DFT results

Calculations on tetragonal SrMo$_{2}$Si$_{2}$C (No. 123) with SOGGA11 (remark: without LO-TO splitting) yield a highest zone-center phonon frequency of 504 cm-1.

With PET-OMat-S (machine-learned potential), we obtain for tetragonal Pd$_{2}$CuGa (No. 123) (remark: without LO-TO splitting) a highest zone-center phonon frequency of 215 cm-1.

With r2SCAN meta-GGA, we obtain for Cu2ZnGeTe3S (Cm) (+1.2% uniaxial strain along [010]) (remark: without LO-TO splitting) a highest zone-center phonon frequency of 301 cm-1.

Calculations on cubic TiS2 (Fd-3m) with r2SCAN meta-GGA (remark: without LO-TO splitting) yield a highest zone-center phonon frequency of 386 cm-1.

Calculations on cubic Cs$_{2}$AgPBr$_{6}$ (No. 225) with SevenNet-l3i5 (machine-learned potential) (remark: without LO-TO splitting) yield a highest zone-center phonon frequency of 244 cm-1.

Calculations on rhombohedral LaAlO3 (R-3c) (-4.5% biaxial strain in the (0001) plane, other dimensions held) with r2SCAN meta-GGA (remark: without LO-TO splitting) yield a highest zone-center phonon frequency of 801 cm-1.

With r2SCAN meta-GGA, we obtain for Sc2O3 (C2/m) (on the lattice of Ga2O3) (remark: doubtful: a control may not isolate what it is meant to, or may not be quite as described; without LO-TO splitting) a highest zone-center phonon frequency of 797 cm-1. In experiments on unstrained Sc2O3 (Ia-3), the highest zone-centre phonon is 669 cm⁻¹ (powder, Raman).

Calculations on orthorhombic VRh$_{2}$Cu (No. 40) with PET-OMat-S (machine-learned potential) (remark: without LO-TO splitting) yield a highest zone-center phonon frequency of 255 cm-1.